Simulation summary

compound & space group & system & functional & remark & result & expt. \\
\hline
GeCO4 & P4/nbm & on the lattice of PbCO4 & LDA & - & D(E) averaged from about 0.4 eV below to about 0.4 eV above E_F 0.634 states/eV per atom & - \\
Ta2Si3C5 & R3m & - & GGA-PBE & - & ρ_calc 6.978 g/cc; average distance from each atom to its closest neighbor 1.954 angstrom; lattice parameter along the a axis 3.205 angstrom; unit cell dimension c 40.61 angstrom; average nearest-neighbor distance at the 4-coordinate Ta site 2.073 angstrom & - \\
GeSi2N4 & P2_1/m & -2% biaxial strain in the (001) plane & HSE06@PBE & - & theoretical minimum direct band gap 5.224 eV & - \\
WTe2 & - & sheet & GGA-PBE & - & ionization energy 4.69 eV & - \\
HfWO4 & I-4m2 & - & LDA & - & D(E) averaged from about 0.2 eV below to about 0.2 eV above E_F 0.475 states/eV per atom & - \\
InLiS & Pma2 & - & rVV10 & - & average volume per atom 22.1 Å³/atom & - \\
Cs2MnS2 & Ibam & +1.5% uniaxial strain along [001] & PET-OMat-S+D3(BJ) (machine-learned potential) & - & energy relative to the unstrained structure 0.908 meV atom⁻¹; applied uniaxial stress (σ > 0 for tension) 0.593 GPa & - \\
CrFe4 & C2/m & +1.2% uniaxial strain along [001] & GGA-PBEsol & doubtful & longest Cr–neighbour distance in the first coordination sphere 2.448 angstrom; mean lateral strain ε_lat -0.288 % & - \\
NbMoSe3Te & P3m1 & +0.8% biaxial strain in the (0001) plane & PBE+D3(BJ) & - & average volume per atom 21.8 Å³/atom & - \\
SnO & - & sheet & GGA-PBEsol & doubtful & orientationally averaged effective hole mass (harmonic average) 5.083 m_e & - \\
Al2NP & Amm2 & - & PBE+D3(BJ) & - & ρ_calc 2.889 g/cc; average distance from each atom to its closest neighbor 1.961 angstrom; lattice parameter along the a axis 3.785 angstrom; lattice parameter b 5.173 angstrom; unit cell dimension c 5.810 angstrom; average distance from the Al site to its first coordination shell 1.900 angstrom & - \\
AlCu & Pm-3m & on the lattice of TiCu & GGA-PBE & - & D(E) averaged from about 0.2 eV below to about 0.2 eV above E_F 0.366 states/eV per atom; average Fermi velocity 9.172 10⁵ m/s & - \\
Pb8S6SeTe & R-3m & -1% uniaxial strain along [0001] & SCAN & - & theoretical minimum direct band gap 0.595 eV & - \\
HgZnS2 & P3m1 & +0.8% uniaxial strain along [0001] & PET-MAD-S 1.6 (machine-learned potential) & without LO-TO splitting & maximum zone-center phonon frequency (no LO-TO splitting) 320 cm-1 & - \\
Ag2FBr & Amm2 & at 8 GPa & optB88-vdW & - & D(E) averaged from about 0.2 eV below to about 0.2 eV above E_F 0.040 states/eV per atom & - \\
Al4P3Sb & Amm2 & - & B3PW91 & - & theoretical band gap 1.45 eV & - \\
Hf3ZrS8 & I-42m & - & SevenNet-l3i5 (machine-learned potential) & - & enthalpy of formation -1.33 eV atom⁻¹ & - \\
InGaS2 & - & sheet & GGA-PBEsol & - & enthalpy of formation -0.56 eV atom⁻¹ & - \\
WSO6 & P4/mmm & - & PET-OMat-S (machine-learned potential) & - & bulk modulus 154 GPa & - \\
Ni2HfO4 & P2_1 & - & PBE+U & - & magnetic moment per atom 0.00 μ_B/atom & - \\
body-centered cubic Mg & - & - & GGA-PBE & - & average volume per atom 22.8 Å³/atom & Mg (P63/mmc): volume 23.24 Å³/atom (diffraction) \\
Hf2TiSnS8 & - & sheet, +1% uniaxial strain in its plane, at right angles to a shortest lattice vector & GGA-PBEsol & - & in-plane transverse strain -0.177 % & - \\
AlB3As4 & Pmm2 & - & r²SCAN+D3(BJ) & - & ρ_calc 3.693 g/cc; average distance from each atom to its closest neighbor 2.003 angstrom; lattice parameter along the a axis 3.505 angstrom; lattice parameter b 7.395 angstrom; unit cell dimension c 6.230 angstrom; average distance from the As site to its first coordination shell 2.006 angstrom & - \\
WSiC2 & P6_3mc & - & SevenNet-0 (machine-learned potential) & without LO-TO splitting & maximum zone-center phonon frequency (no LO-TO splitting) 786 cm-1 & - \\